Ga1 Nb1 O4 [C2/m], uniaxially strained by +0.75% along [100]; HSE06; volume per atom 12.4 Å^3/atom; vs experiment: unstrained Ga1 Nb1 O4 (C2): volume 12.59 Å³/atom (diffraction)
1T-HfSe₂ [P3̄m1]; MACE-MPA-0+D3(BJ) (machine-learned potential); volume per atom 23.9 Å^3/atom
In3Ga4BSb8 [P3m1], +1.2% uniaxial strain along [11-20]; r2SCAN; volume per atom 30.0 Å^3/atom
ordered Cd₀.₅Hg₀.₅SnSe₂ [P2/m]; PBEsol; volume per atom 24.4 Å^3/atom
C₆H₁₆Cu₂N₂O₁₂ [P1̄], under an applied pressure of 0.5 GPa; rVV10; volume per atom 8.9 Å^3/atom; vs experiment: C6H16Cu2N2O12 (P-1) at ambient pressure: volume 9.22 Å³/atom (293 K, diffraction)
Al1 Ba1 Ga2 Zn1 [Imm2]; r2SCAN; volume per atom 22.1 Å^3/atom
Cu1 Pt8 [I4/mmm]; PBEsol; volume per atom 14.7 Å^3/atom
Au [Fm-3m]; PBEsol; volume per atom 17.0 Å^3/atom; vs experiment: volume 16.88 Å³/atom (293 K, diffraction)
K2UF6 [P-62m]; SevenNet-0 (machine-learned potential); volume per atom 16.1 Å^3/atom; vs experiment: volume 15.49 Å³/atom (diffraction)
Co1 Ni3 Si4 V4 [Pmm2], under an applied pressure of 6 GPa; r2SCAN; volume per atom 13.0 Å^3/atom
Au1 Sc4 Zr1 [P4/mmm]; HSE06; volume per atom 23.3 Å^3/atom
Au1 F6 Tc1 [R3̄]; WC; volume per atom 14.4 Å^3/atom
Ge2 Ni2 Np1 [I4/mmm]; r2SCAN (remark: not the ground state); volume per atom 16.1 Å^3/atom
O1 Sc2 Sn1 [P6₃/mmc]; MACE-MPA-0 (machine-learned potential); volume per atom 17.2 Å^3/atom
C8H6N2O2Te4 [P-1], at 1.5 GPa; r2SCAN+D3(BJ); volume per atom 13.1 Å^3/atom
Mo1 Pt2 [Immm]; MEAM (force field); volume per atom 14.9 Å^3/atom; vs experiment: volume 15.06 Å³/atom (diffraction)
C1 Ge1 [R3m]; r2SCAN; volume per atom 11.9 Å^3/atom
Se5 Ti3 [C2/c]; MACE-MPA-0 (machine-learned potential); volume per atom 21.3 Å^3/atom
Ir2 Mo5 V1 Zr4 [Amm2]; PBEsol; volume per atom 17.1 Å^3/atom
Ca1 Co5 [P6/mmm]; BEEF-vdW; volume per atom 14.2 Å^3/atom
As2 In3 Sb1 [P3̄m1]; PBEsol; volume per atom 24.2 Å^3/atom
Mo1 N3 Ti1 V1 [P3m1]; PBEsol; volume per atom 9.2 Å^3/atom
Ca1 Ga2 Se2 Te2 [Cccm], +1.2% (001) biaxial strain; r2SCAN; volume per atom 29.4 Å^3/atom
Ag1 Cu1 Ni12 Pd2 [Cmmm]; r2SCAN; volume per atom 11.7 Å^3/atom